Simulation summary

r²SCAN+SOC predicts that Nb2TiSiC4 [P3m1] (+1.6% [11-20] uniaxial strain) has an average DOS within approximately ±0.2 eV of the Fermi level of 0.404 states/eV per atom, an energy relative to the unstrained structure of 1.764 meV per atom and a uniaxial stress (tension positive) of 2.468 GPa.
DFT (LDA) predicts that TiRh5 [Cmmm] (+2% [001] uniaxial strain, lateral dimensions fixed) has an average DOS within approximately ±0.2 eV of the Fermi level of 1.081 states/eV per atom, an energy relative to the unstrained structure of 7.279 meV per atom and a uniaxial stress (tension positive) of 8.127 GPa.
optPBE-vdW gives HfZrSn2As2 [P4mm] an average DOS within approximately ±0.2 eV of the Fermi level of 0.469 states/eV per atom.
HISS predicts that MnAgZnIn [P4mm] (remark: doubtful) has an average DOS within approximately ±0.2 eV of the Fermi level of 0.246 states/eV per atom.
DFT (r2SCAN) predicts that CuPt-ordered GaAs0.5Sb0.5 has an average DOS within approximately ±0.2 eV of the Fermi level of 0.016 states/eV per atom.
DFT (r2SCAN) gives Y4Si3Ge [Cm] an average DOS within approximately ±0.2 eV of the Fermi level of 0.463 states/eV per atom.
DFT (r2SCAN) predicts that GePdNi2Si2 [P4mm] has an average DOS within approximately ±0.2 eV of the Fermi level of 0.456 states/eV per atom, a free-carrier plasma energy averaged over all directions of 5.295 eV, an in-plane Drude plasma frequency of 5.539 eV, an intraband plasma energy for polarisation parallel to the c axis of 4.771 eV, a product of resistivity and electron mean free path, averaged over directions of 10.39 10⁻¹⁶ Ω m² and a (ρλ)_ab of 9.378 10⁻¹⁶ Ω m².
r²SCAN+rVV10 predicts that CaLaCd2 [Fm-3m] has an average DOS within approximately ±0.2 eV of the Fermi level of 0.637 states/eV per atom and an average Fermi velocity of 5.188 10⁵ m/s.
r²SCAN+SOC predicts that ScRh3B2 [P6/mmm] (shear strain of +3% between the [0001] and [1-100] directions) has an average DOS within approximately ±0.2 eV of the Fermi level of 0.393 states/eV per atom, an energy relative to the unstrained structure of 3.987 meV per atom and a σ_shear of 3.389 GPa.
DFT-PBEsol predicts that SrCr2C2 [I4/mmm] ((001) in-plane biaxial strain of +1%) has an average DOS within approximately ±0.2 eV of the Fermi level of 0.884 states/eV per atom, a max. atomic spin moment ms of 0.000 μ_B, an energy relative to the unstrained structure of 2.023 meV per atom and an average in-plane stress (tensile positive) of 2.693 GPa.
LDA+SOC gives MgAl [P4/mmm] an average DOS within approximately ±0.2 eV of the Fermi level of 0.401 states/eV per atom.
DFT (LDA) gives rocksalt ZrN (under biaxial strain of +3% in the (111) plane, other dimensions fixed) an average DOS within approximately ±0.2 eV of the Fermi level of 0.338 states/eV per atom, an average Fermi velocity of 9.843 10⁵ m/s, a free-carrier plasma energy averaged over all directions of 8.535 eV, an in-plane Drude plasma frequency of 8.509 eV, an intraband plasma energy for polarisation parallel to the c axis of 8.586 eV and a product of resistivity and electron mean free path, averaged over directions of 6.863 10⁻¹⁶ Ω m². As measured, ZrN (Fm-3m) has a plasma energy of 8.08 eV (film, Drude-Lorentz fit to a published dielectric function) and a plasma energy of 7.66 eV (film, 295 K, Drude-Lorentz fit to published optical spectra).
hybrid DFT (HSE06) predicts that Sc3Si [Pm-3m] (with the lattice vectors of Sc3Ga) has an average DOS within approximately ±0.2 eV of the Fermi level of 1.554 states/eV per atom and an average Fermi velocity of 2.852 10⁵ m/s.
r²SCAN+rVV10 gives BaSrNb2O6 [Fm-3m] (P = 10 GPa) an average DOS within approximately ±0.2 eV of the Fermi level of 0.225 states/eV per atom.
WC gives LaAuZn2Ge [I4mm] an average DOS within approximately ±0.2 eV of the Fermi level of 0.416 states/eV per atom.
MS-PBEl predicts that TiS [P-6m2] has an average DOS within approximately ±0.2 eV of the Fermi level of 0.157 states/eV per atom and an average Fermi velocity of 2.452 10⁵ m/s.
BEEF-vdW predicts that ZrCr2Mn [F-43m] has an average DOS within approximately ±0.2 eV of the Fermi level of 0.800 states/eV per atom, an average Fermi velocity of 3.602 10⁵ m/s, a Hill shear modulus of 64.47 GPa, a Young's modulus (Voigt–Reuss–Hill average) of 173.6 GPa, an elastic stiffness constant C11 of 352.2 GPa and an elastic stiffness constant C12 of 105.5 GPa.
DFT (LDA) gives Ti2S3Te [P3m1] an average DOS within approximately ±0.2 eV of the Fermi level of 0.367 states/eV per atom.
r²SCAN+SOC gives TaMoPt2 [Cmmm] an average DOS within approximately ±0.2 eV of the Fermi level of 0.672 states/eV per atom and an average Fermi velocity of 3.887 10⁵ m/s.
DFT (r2SCAN) predicts that NiPtCu8 [P2/m] has an average DOS within approximately ±0.2 eV of the Fermi level of 0.381 states/eV per atom.
vdW-DF predicts that Sc3PdNi2 [P4/mmm] has an average DOS within approximately ±0.2 eV of the Fermi level of 0.650 states/eV per atom.
DFT (r2SCAN) gives Ti2RuCu [P4/mmm] an average DOS within approximately ±0.2 eV of the Fermi level of 0.912 states/eV per atom, an average Fermi velocity of 3.016 10⁵ m/s, a free-carrier plasma energy averaged over all directions of 4.382 eV, an in-plane Drude plasma frequency of 4.175 eV, an intraband plasma energy for polarisation parallel to the c axis of 4.769 eV and a product of resistivity and electron mean free path, averaged over directions of 9.312 10⁻¹⁶ Ω m².
DFT (LDA) gives Ta2Si [P-3m1] (-3% biaxial strain in the (10-10) plane) an average DOS within approximately ±0.2 eV of the Fermi level of 0.430 states/eV per atom, an average Fermi velocity of 5.175 10⁵ m/s, an energy relative to the unstrained structure of 16.28 meV per atom and an average in-plane stress (tensile positive) of -5.505 GPa.
DFT-PBEsol gives ordered Sn0.4Si0.1Ge0.5 [Imm2] ((010) in-plane biaxial strain of -1%) an average DOS within approximately ±0.2 eV of the Fermi level of 0.091 states/eV per atom, an energy relative to the unstrained structure of 1.685 meV per atom and an average in-plane stress (tensile positive) of -1.019 GPa.